Calculated properties

1. Li2ScF5 in Immm, at 6 GPa: rev-vdW-DF2 computed minimum direct energy gap 6.387 eV
2. RbZnP in P6_3/mmc: DD-RSH-CAM computed minimum direct energy gap 1.642 eV
3. KSrI3 in Cmcm, at 2 GPa: LDA (VWN) computed minimum direct energy gap 3.667 eV
4. chalcopyrite MgSiP2 in I-42d, -2.25% uniaxial strain along [001], other dimensions held: DFT-HSE06 computed minimum direct energy gap 1.864 eV [expt.: unstrained MgSiP2 (I-42d): band gap = 2.2 eV]